{"compound": "ZrSSe", "space_group": "Pm, #6", "system": "Nb at the Zr position (Nb_Zr) (next to 4 S and 2 Se), 1-in-8 replacement", "method": "r2SCAN+D3(BJ)", "remark": "doubtful", "substitution energy E_sub [eV]": 2.32}
{"compound": "ordered Hg₀.₆Zn₀.₄Se", "space_group": "Cm, #8", "system": "Bi at the Hg position (Bi_Hg) (site 2 of 3), 1-in-9 replacement", "method": "PBEsol", "remark": "doubtful", "substitution energy E_sub [eV]": 0.41}
{"compound": "Sr2Bi3", "space_group": "Pnna", "system": "neutral O interstitial, 40-atom cell", "method": "HSEsol", "electronic DOS in a window of about ±0.4 eV centered on the Fermi energy [states/eV per atom]": 0.259}
{"compound": "MgScAu₂Si₂", "space_group": "P-6m2, #187", "method": "PET-OMat-S (machine-learned potential)", "second-order elastic constant C44 [GPa]": 31.17, "ν_VRH": 0.320, "polycrystalline longitudinal elastic wave velocity vl [km s⁻¹]": 4.302, "polycrystalline shear wave velocity [km s⁻¹]": 2.213, "Debye temperature ΘD from the average sound velocity [K]": 282.6}
{"compound": "Sr₃SiCl₂", "space_group": "Immm, #71", "system": "(100) surface, slab thickness = 12.2 Å", "method": "r2SCAN", "ionisation energy [eV]": 2.33}
{"compound": "NaRa2O6At", "space_group": "Fm-3m", "method": "r2SCAN", "a [Å]": 8.644}
{"compound": "WTiMo₂S₈", "space_group": "Imm2, #44", "system": "neutral W-on-Mo antisite defect (W_Mo), 24-atom supercell, elemental reference states", "method": "HSE06+D3(BJ)", "remark": "doubtful: it includes the strain energy of another functional's geometry", "ΔEf [eV]": 0.13}
{"compound": "MgCdZn₃Te₅", "space_group": "Imm2, #44", "system": "(100) surface, slab thickness = 8.8 Å", "method": "HSEsol", "ionisation energy [eV]": 5.85}
{"compound": "Ta₂Si", "space_group": "I4/mcm, #140", "system": "Be at the Si position (Be_Si), 1-in-8 replacement", "method": "MS-B86bl", "electronic DOS in a window of about ±0.4 eV centered on the Fermi energy [states/eV per atom]": 0.556}
{"compound": "CsMgTlCl₆", "space_group": "P312, #149", "system": "Se at the Cl position (Se_Cl), 1-in-18 replacement", "method": "N12", "calculated largest eigenvalue gap in the neighborhood of the Fermi level [eV]": 3.074, "calculated energy gap between occupied and unoccupied states [eV]": 0.134}
{"compound": "ordered Mg₀.₅Hg₀.₅Se", "space_group": "P1, #1", "system": "Au at the Hg position (Au_Hg) (site 2 of 2), doped with 25% gold", "method": "HSE06", "a [Å]": 4.142, "cell parameter along the b axis [Å]": 6.691, "c-axis lattice parameter [Å]": 7.937, "average of the 3 shortest interatomic distances from the doping site [Å]": 2.514, "relative change in mean atomic volume [%]": -0.777}
{"compound": "LaSe₂", "space_group": "Immm, #71", "system": "(100) surface, slab thickness = 6.4 Å", "method": "SCAN", "remark": "doubtful", "electron work function [eV]": 4.21}
{"compound": "Sr2Mg5In3", "space_group": "P-4m2", "system": "neutral Mg vacancy (site 4 of 4), 30-atom cell, from the pure elements", "method": "SG4", "remark": "doubtful: it includes the strain energy of another functional's geometry", "ΔEf [eV]": 0.60}
{"compound": "Sc₅RhGa₄", "space_group": "P4/mmm, #123", "system": "(110) surface, slab thickness = 7.0 Å", "method": "PBEsol", "electron work function [eV]": 3.97}
{"compound": "SrAu₂SnS₄", "space_group": "I222, #23", "system": "(100) surface, slab thickness = 6.5 Å", "method": "HSE06", "electron affinity χ [eV]": 3.28}
{"compound": "TaS2", "space_group": "R-3m", "method": "LDA", "electronic DOS in a window of about ±0.4 eV centered on the Fermi energy [states/eV per atom]": 0.460}
{"compound": "Zr₆CoSi₂", "space_group": "P31m, #157", "system": "Zn at the Co position (Zn_Co), 1-in-6 replacement", "method": "r2SCAN+rVV10", "substitution energy E_sub [eV]": -0.10}
{"compound": "BiSbSe₃", "space_group": "Pmn2₁, #31", "system": "2D form, 3-layer", "method": "rVV10", "remark": "doubtful", "ionisation energy [eV]": 5.16}
{"compound": "ScSe", "space_group": "P-6m2, #187", "system": "(11-20) surface, slab thickness = 16.3 Å", "method": "rMS-RPBEl", "electronic DOS in a window of about ±0.2 eV centered on the Fermi energy [states/eV per atom]": 0.943}
{"compound": "RuCuZn2", "space_group": "R-3m", "system": "(11-20) surface, 13.4 Å film", "method": "PBEsol", "electron work function [eV]": 4.23}
{"compound": "NbPd₂", "space_group": "I4/mmm, #139", "system": "(110) surface, slab thickness = 11.8 Å", "method": "LDA", "electron work function [eV]": 5.03}
{"compound": "MgCu2Zn4", "space_group": "R-3m", "system": "(0001) surface, 12.4 Å film", "method": "r2SCAN+D3(BJ)-ATM", "surface energy γ [J m⁻²]": 1.39}
{"compound": "AsSBr", "space_group": "P2₁/m, #11", "observed": "AsSBr (phase not stated): optical gap 2.67 eV (absorption edge)", "method": "mBEEF", "calculated largest eigenvalue gap in the neighborhood of the Fermi level [eV]": 1.597, "calculated energy gap between occupied and unoccupied states [eV]": 1.597}
{"compound": "Li₂MgMnF₆", "space_group": "R3, #146", "method": "PBEsol+DMFT", "largest lasting magnetic moment of any d shell in the paramagnetic regime [μB]": 4.918, "largest instantaneous d-shell magnetic moment [μB]": 4.926}
{"compound": "L12 MnPd₃", "space_group": "Pm-3m, #221", "system": "(111) surface, slab thickness = 6.7 Å", "method": "HSE06", "remark": "doubtful", "electronic DOS in a window of about ±0.2 eV centered on the Fermi energy [states/eV per atom]": 0.452, "spin polarization near the Fermi level [%]": -20.05}
{"compound": "YNiCuSi₂", "space_group": "I-4m2, #119", "system": "neutral Cu interstitial (Cuᵢ), simulation box of 25 atoms", "method": "r2SCAN", "largest displacement of a host atom [Å]": 0.389}
{"compound": "In₅PAs₃Sb", "space_group": "C2, #5", "system": "Ge at the As position (Ge_As) (site 2 of 3), 1-in-9 replacement", "method": "r2SCAN+SOC", "calculated energy gap between occupied and unoccupied states [eV]": 0.000}
{"compound": "AlMgZnSbO6", "space_group": "R3", "method": "TASK", "orientationally averaged effective hole mass (harmonic average) [m0]": 1.832}
{"compound": "WSSe", "space_group": "Pm, #6", "system": "2D form, 1 ML", "method": "rVV10", "ionisation energy [eV]": 5.48}
{"compound": "BaIr₂BAs", "space_group": "I4mm, #107", "method": "PET-OMAD-S (machine-learned potential)", "second-order elastic constant C44 [GPa]": 41.61, "ν_VRH": 0.248, "polycrystalline longitudinal elastic wave velocity vl [km s⁻¹]": 3.936, "polycrystalline shear wave velocity [km s⁻¹]": 2.277, "Debye temperature ΘD from the average sound velocity [K]": 282.2}
{"compound": "InGa₂N₂As", "space_group": "P3m1, #156", "system": "neutral missing As atom (V_As), 24-atom supercell, elemental reference states", "method": "HSE06", "remark": "doubtful: it includes the strain energy of another functional's geometry", "ΔEf [eV]": 1.65}
{"compound": "beta-AgAlO₂", "observed": "optical gap 2.8 eV (give or take 0.1, at an unstated temperature, by diffuse reflectance, on a powder)", "method": "GW (G₀W₀@PBEsol)", "calculated energy band gap [eV]": 2.12}